Simulation summary

[DFT-LDA] O6Sr2TaV [P4/mmm]: total magnetic moment per atom = 0.18 Bohr magnetons per atom
[GGA-PBE] As2CoLi2Mn(001) slab [P-4m2], 6.2 Å thick film (remark: doubtful): total magnetic moment per atom = 0.26 Bohr magnetons per atom
[revPBE] FeNi3, film, in (111) orientation,, thickness ≈ 10 Å: total magnetic moment per atom = 1.24 Bohr magnetons per atom
[r²SCAN] Co2MnTi [Fm-3m] (remark: doubtful): total magnetic moment per atom = 1.25 Bohr magnetons per atom
[LAK] hexagonal chromium disilicide(0001) slab, 4.2 Å thick film: total magnetic moment per atom = 0.67 Bohr magnetons per atom
[DFT-LDA] CoCu(11-20) slab [R-3m], 8.6 Å thick film: total magnetic moment per atom = 0.78 Bohr magnetons per atom
[GGA-PBE] CdCuO8SSe [Cm]: total magnetic moment per atom = 0.08 Bohr magnetons per atom
[RPBE] CoFeTe2(100) slab [Imm2], 5.9 Å thick film (remark: doubtful): total magnetic moment per atom = 0.45 Bohr magnetons per atom
[r²SCAN] GeMnPd, film, in (10-10) orientation,, thickness ~10 Å, Ni replacing the outermost Pd atoms: total magnetic moment per atom = 1.29 Bohr magnetons per atom
[HSE] rhombohedral chromium(III) chloride: total magnetic moment per atom = 0.75 Bohr magnetons per atom [lab value: saturation moment per atom 0.75 μB (rhombohedral low-temperature phase, in a saturating field, 2 K, magnetization)]
[GGA-PBE] lanthanum nickel carbide, film, in (010) orientation,, approximately 9 Å thick, indexed in the ordered unit cell, with Si on the outermost C sites: total magnetic moment per atom = 0.07 Bohr magnetons per atom
[DFT-LDA] CoFe2Pd(110) slab [P4/mmm], 3.8 Å thick film: total magnetic moment per atom = 1.98 Bohr magnetons per atom